First-principles data

Crystal  Symmetry  System  measured  Method  Remark  Result
Rb3CrO8 (rubidium chromium oxide)  I-42m, tetragonal  on the lattice of K3CrO8  -  HSE06 hybrid DFT  -  maximum local spin moment 1.086 Bohr magnetons
MoPt3 intermetallic  Pm-3m, cubic  -  -  HSE12s  -  stiffness matrix element C44 147.2 GPa; maximum local spin moment 2.023 Bohr magnetons; ν (Hill average) 0.325; polycrystalline P-wave velocity 4.714 km s⁻¹; polycrystalline shear wave velocity 2.401 km s⁻¹; Debye characteristic temperature from elastic data 322.9 K
Y5ScNi2Zn4  C2/m  -  -  GGA-PBEsol  -  density of electronic states g(E) within roughly 0.4 eV on either side of the Fermi level 0.707 states/eV per atom
Cu3SbTe4  Pmm2  Aem2 order  -  HSE06 hybrid DFT  -  calculated band-gap energy 0.00 eV
NSbSe  P21/c, monoclinic  -1% biaxial strain in the (001) plane  -  HSE06+D3(BJ)  -  calculated band-gap energy 1.46 eV
Ag3Cu5 intermetallic  P2/m, monoclinic  +3% biaxial strain in the (001) plane, other dimensions held  -  GGA-PBEsol  doubtful: the k-mesh, or the interpolation on it, may be too coarse  density of electronic states g(E) within roughly 0.2 eV on either side of the Fermi level 0.306 states/eV per atom
CdCu4Ge2S2Se6Zn  Cm, monoclinic  at 3 GPa  -  CAM-B3LYP  -  calculated band-gap energy 3.85 eV
BGaN2  Pmma, orthorhombic  -  -  r²SCAN+rVV10  -  CBM effective mass 0.48 m0
SnC  P-4m2  -  -  r2SCAN meta-GGA  -  mean atomic volume 17.9 Å3/atom
MgO2  Pa-3  -  MgO2 (Pa-3): optical gap 4.41 eV (nanostructure, UV-Vis absorption)  HSE12s  -  calculated minimum vertical band gap 7.224 eV
FePd4Si2 (iron palladium silicide)  R-3m, rhombohedral  on the lattice of FeRh4Si2  -  BLYP  -  net magnetization 0.37 μB/atom
TaMo6 intermetallic  I4/mmm, tetragonal  -  -  HSE06 hybrid DFT  -  heat of formation -0.09 eV atom⁻¹
Ti2InGe (titanium indium germanide)  P4/mmm, tetragonal  -  -  GGA-PBEsol  -  reflectance R at λ = 589 nm 59.52 %; refractive index at 589 nm 2.577; extinction coefficient at 589 nm 3.559; refractive index at 193 nm 1.110; extinction coefficient at 193 nm 2.724
Mn2PtPdNi2 intermetallic  P4/mmm, tetragonal  -  -  LDA (VWN)  -  density of electronic states g(E) within roughly 0.2 eV on either side of the Fermi level 1.199 states/eV per atom; spin polarisation in the vicinity of the Fermi level -10.78 %; maximum local spin moment 3.397 Bohr magnetons
PtZn7  Fm-3m  +1% biaxial strain in the (110) plane  -  GGA-PBEsol  doubtful: the k-mesh, or the interpolation on it, may be too coarse  strain-induced change in total energy 1.226 meV atom⁻¹; average in-plane stress (tensile positive) 1.831 GPa
InN (indium mononitride)  F-43m, cubic  at 10 GPa  InN (zincblende, F-43m) at ambient pressure: band gap 0.61 eV (direct)  HSE06 hybrid DFT  -  calculated minimum vertical band gap 0.758 eV
SrLi2S2 (strontium lithium sulfide)  I41/amd, tetragonal  -  -  HSE06 hybrid DFT  -  heat of formation -1.60 eV atom⁻¹
C5H5N3O  P-1, triclinic  -  -  HSE06+D3(BJ)  -  calculated minimum vertical band gap 3.934 eV
BaCdAu2As2 (barium cadmium gold arsenide)  P-3m1, trigonal  -  -  r2SCAN meta-GGA  -  heat of formation -0.55 eV atom⁻¹
In6GaN7  R3  -  -  B3PW91  -  calculated band-gap energy 1.03 eV
VW4Ge3 (vanadium tungsten germanide)  I4/mcm, tetragonal  -1.5% biaxial strain in the (001) plane  -  GGA-PBEsol  -  strain-induced change in total energy 10.67 meV atom⁻¹; average in-plane stress (tensile positive) -7.845 GPa
InCl (indium monochloride)  Fm-3m, cubic  -  InCl (P213): volume 29.56 Å³/atom (diffraction)  DFT-LDA  -  mean atomic volume 29.2 Å3/atom
GdCoGe3 (gadolinium cobalt germanide)  I4mm, tetragonal  -  -  HSE06 hybrid DFT  -  heat of formation -0.43 eV atom⁻¹
AgBr3 (silver bromide)  R-3m, rhombohedral  -  -  PET-OMat-S (machine-learned potential)  -  Hill shear modulus 3.41 GPa; E_Hill 9.74 GPa; stiffness matrix element C11 21.47 GPa; stiffness matrix element C12 13.88 GPa; stiffness matrix element C13 23.81 GPa; stiffness matrix element C33 85.23 GPa